Computed values

With PET-OMat-S (machine-learned potential), we obtain for CaSrO2 in P4/mmm, No. 123 a cell volume per atom of 16.0 Å³ per atom.

With GW (G0W0@PBE), we obtain for antifluorite sodium sulfide in Fm-3m, No. 225 a calculated min. direct gap of 4.217 eV.

With hybrid DFT (HSE06), we obtain for ZnTe (zinc telluride) ((001) plane strained biaxially by +3%, remaining dimensions unchanged) a calculated min. direct gap of 1.908 eV. When unstrained ZnTe (F-43m) is measured, the band gap is 2.28 eV (298 K).

With DFT (PBE), we obtain for cubic titanium carbide a cell volume per atom of 10.2 Å³ per atom. When it is measured, the volume is 10.13 Å³/atom (diffraction).